DFT results

PbSrO<sub>3</sub> (space group Pm-3m, no. 221) by PBE -> average volume per atom 15.8 Å³ per atom; vs expt.: PbSrO3 (Pnma): volume 14.54 Å³/atom (diffraction)
CdI2-type HfSe<sub>2</sub> by rev-vdW-DF2 -> average volume per atom 25.2 Å³ per atom
Ga4Al4As7Sb (space group Pm), -1% uniaxial strain along [001] by GFN1-xTB (tight binding) -> E<sub>strained</sub> − E<sub>unstrained</sub> 0.576 meV/atom, applied uniaxial stress (σ > 0 for tension) -0.751 GPa
PbCsBr<sub>3</sub> (space group Amm2, no. 38) by PBEsol -> calculated density 4.905 g/cm³, mean distance to the closest neighbouring atom 3.107 Å, lattice parameter a 5.976 Å, unit cell dimension b 11.46 Å, c-axis length 11.46 Å, shortest Pb–X distance (X any atom) 2.963 Å; vs expt.: PbCsBr3 (orthorhombic, Pnma): density 4.86 g/cm³
Ta<sub>2</sub>AsP (space group Imm2, no. 44), (001)-plane biaxial strain: -2% by PBE -> average volume per atom 16.4 Å³ per atom
GaP by GW (G0W0 from PBE) -> calculated band-gap energy 2.32 eV; vs expt.: band gap 2.24 eV (sphalerite, 298 K)
27R-SiC by r2SCAN -> calculated direct gap E<sub>g</sub>,dir 3.620 eV; vs expt.: SiC (3C, F-43m): smallest direct gap 6.0 eV (298 K)
NaCl-type SnSb by PBE+D3(BJ) (remark: without LO-TO splitting) -> maximum zone-center phonon frequency (no LO-TO splitting) 89 cm-1
GeSi<sub>3</sub>O<sub>8</sub> (space group P2/m, no. 10), (010)-plane biaxial strain: +2% by HSE03 -> calculated band-gap energy 5.36 eV
PdCoFe<sub>2</sub> (space group R3m, no. 160) by PET-OMat-S (machine-learned potential) -> average volume per atom 12.7 Å³ per atom
Zn2SSe (space group P-4m2) by AM05 -> polycrystalline shear wave velocity 2.408 km/s, elastic Debye temperature θ<sub>D</sub> 293.0 K
AlScO<sub>3</sub> perovskite (space group Pnma, no. 62), (001)-plane biaxial strain: -1.2% by rigid-ion Morse (force field) -> E<sub>strained</sub> − E<sub>unstrained</sub> 3.898 meV/atom, mean in-plane stress σ<sub>∥</sub> (positive = tensile) -5.599 GPa
Al<sub>3</sub>B<sub>3</sub>N<sub>4</sub>Sb<sub>2</sub> (space group Amm2, no. 38) by PBE+D3(BJ) -> ΔH<sub>f</sub> -0.10 eV per atom
HfGeO<sub>4</sub> (space group I-4m2, no. 119) by WC -> bulk modulus B 176 GPa; vs expt.: HfGeO4 (I41/a): bulk modulus 242 GPa (high-pressure angle-dispersive powder X-ray diffraction)
Mo<sub>3</sub>WS<sub>2</sub>Se<sub>6</sub> (space group Cm, no. 8) by r²SCAN+D3(BJ) -> calculated direct gap E<sub>g</sub>,dir 1.428 eV
PtNi (space group P-3m1, no. 164) by EAM (force field) -> average volume per atom 12.9 Å³ per atom
WHfSi<sub>4</sub> (space group Amm2, no. 38) by PBE -> calculated band-gap energy 0.00 eV
MoTiCN (space group P3m1, no. 156), (10-10)-plane biaxial strain: -1.2% by LDA -> electronic DOS in a window of about ±0.2 eV centered on the Fermi energy 0.353 states/eV per atom
CdI<sub>2</sub>, nanosheet, in-plane ε<sub>xx</sub> = ε<sub>yy</sub> = +3% by r2SCAN -> hole conductivity effective mass (directional harmonic mean) 0.692 m_0, E<sub>strained</sub> − E<sub>unstrained</sub> 10.09 meV/atom, mean in-plane stress (σ<sub>xx</sub> + σ<sub>yy</sub>)/2 (negative in compression) 0.982 N/m
Ga<sub>3</sub>InP<sub>3</sub>As (space group P3m1, no. 156) by PET-OMAD-S (machine-learned potential) -> ΔH<sub>f</sub> -0.30 eV per atom
L10 GaTi, uniaxial [001] strain of -1.2% by MACE-MPA-0 (machine-learned potential) -> lowest q = 0 optical phonon frequency ν<sub>opt</sub> (minus sign if imaginary) 168.1 cm-1
BaPbFeBiO6 (space group F-43m) by PBEsol -> net magnetization 0.30 μB/atom
CuMnTe<sub>2</sub> (space group P-3m1, no. 164), same cell size and shape as MnFeTe<sub>2</sub> by PBE -> net magnetization 0.81 μB/atom
PbSi<sub>3</sub>C<sub>4</sub> (space group Pmm2, no. 25) by PET-MAD-S 1.6 (machine-learned potential) -> ΔH<sub>f</sub> 0.24 eV per atom
Mg2HgZnO4 (space group P4/mmm), +1.5% biaxial strain in the (100) plane by r2SCAN -> electronic DOS in a window of about ±0.2 eV centered on the Fermi energy 0.070 states/eV per atom, E<sub>strained</sub> − E<sub>unstrained</sub> 2.062 meV/atom, mean in-plane stress σ<sub>∥</sub> (positive = tensile) 2.301 GPa
Sn<sub>4</sub>SSe<sub>3</sub> (space group P4/mmm, no. 123) by PBEsol -> calculated density 6.063 g/cm³, mean distance to the closest neighbouring atom 2.916 Å, lattice parameter a 4.155 Å, c-axis length 11.80 Å, mean distance between the tin site and the 6 closest atoms 2.942 Å
Cs2Pb2ClBr5 (space group Fmm2), -0.8% biaxial strain in the (010) plane by rev-vdW-DF2 -> hole conductivity effective mass (directional harmonic mean) 0.234 m_0
ScInTe<sub>3</sub> (space group Cc, no. 9) by PBE -> hole conductivity effective mass (directional harmonic mean) 0.768 m_0
NbBiI<sub>8</sub> (space group C2/m, no. 12) by PET-OMat-S+D3(BJ) (machine-learned potential) (remark: without LO-TO splitting) -> maximum zone-center phonon frequency (no LO-TO splitting) 208 cm-1
WTiO<sub>5</sub> (space group Pmn2<sub>1</sub>, no. 31) by PET-OMAD-S (machine-learned potential) -> average volume per atom 13.1 Å³ per atom
Sn<sub>2</sub>NiPdAg<sub>4</sub> (space group Pm, no. 6) by revTPSS -> electronic DOS in a window of about ±0.2 eV centered on the Fermi energy 0.403 states/eV per atom
Cs₄InVP₄ (space group I222), shear strain of +4.5% between the [010] and [100] directions by r2SCAN -> calculated direct gap E<sub>g</sub>,dir 0.571 eV